crystal  space group  system  experiment  theory  theoretical smallest valence-to-conduction band gap at the same k-point [eV]
Zn5SSe2Te2  R3m  -  -  HSE06  1.471
CuAg3Si2Se6  P1  -  -  DD-r2SCANH  1.909
NiAs-type BaO  -  -  BaO (NaCl type, Fm-3m): smallest direct gap 3.98 eV (single crystal, 2 K, direct gap at X point)  HSE06  3.840
ScIn2AlN4  P2/m  -  -  B3LYP  3.041
KAg2AsCl6  R-3  -  -  LDA  2.720
InAl4PAs4  R3m  uniaxially strained by -0.75% along [0001]  -  HSE06  1.934
Sb2Se5  Fdd2  -  -  HSE06  2.073
MgZnO2  P-4m2  -4.5% isotropic strain within the (001) plane  MgZnO2 (alloy, P63mc): band gap 4.5 eV (film)  r2SCAN0  4.468